- IrCo2NiAl4 (space group Pmmm, orthorhombic), -1.5% (001) biaxial strain: GGA-PBEsol V/N 11.9 Å3/atom
- lithium fluoride: r²SCAN V/N 7.9 Å3/atom; vs observed: volume = 8.17 Å³/atom (diffraction)
- dirubidium telluride (space group Fm-3m, cubic), keeping the Rb2Se lattice: PET-MAD-S 1.6 (machine-learned potential) (remark: without LO-TO splitting) maximum zone-center phonon frequency (no LO-TO splitting) 117 cm⁻¹
- SrPbTi2O6 (space group Cmcm, orthorhombic): GGA-PBE mass density 6.545 g/cm^3, average nearest-neighbor distance 2.122 Å, cell parameter a 7.894 Å, length of lattice vector b 7.920 Å, cell length c 7.898 Å, average nearest-neighbor distance at the 4-coordinate Pb site 2.698 Å